NbF5 [P4/n], at 6 GPa by r2SCAN+D3(BJ) → V/N 11.3 A^3/atom; vs observed: NbF5 (C2/m) at ambient pressure: volume = 14.72 Å³/atom (diffraction)
CsTlAg<sub>2</sub>Br<sub>4</sub> [I222] by HSE06 (remark: doubtful: this method may have relaxed the cell to another structure than the given one) → minimum optical phonon frequency ω<sub>min</sub> at the Γ point (imaginary modes negative) 22.37 cm^-1
fluorite-type PtAl2 [Fm-3m] by r2SCAN → a-axis lattice constant 5.901 Å, ρ 8.050 g/cc, average nearest-neighbour interatomic distance 2.555 Å; vs observed: a = 5.922 Å (cubic), density = 7.963 g/cm³ (X-ray)
Mo<sub>3</sub>VS<sub>2</sub>Se<sub>6</sub> [Pm], -1.2% biaxial strain in the (001) plane by r2SCAN+D3(BJ) → a-axis lattice constant 5.602 Å, lattice parameter b 3.230 Å, cell length c 12.76 Å, ρ 6.307 g/cc, average nearest-neighbour interatomic distance 2.454 Å, shortest V nearest-neighbour distance 2.453 Å
Nb<sub>2</sub>MoS<sub>2</sub>Se<sub>4</sub> [P3m1] by rev-vdW-DF2 → electronic density of states near the Fermi level (within about 0.2 eV) 0.606 states/eV per atom
NbCrF<sub>6</sub> [P4/mmm] by vdW-DF-cx → net magnetic moment μ 0.50 μB per atom
Ru<sub>2</sub>AgCu<sub>3</sub> [Amm2], +3% uniaxial strain along [001] by rMS-RPBEl → theoretical E<sub>g</sub> 0.00 eV
WTe<sub>3</sub>Se<sub>8</sub> [R-3m] by rev-vdW-DF2 → V/N 27.2 A^3/atom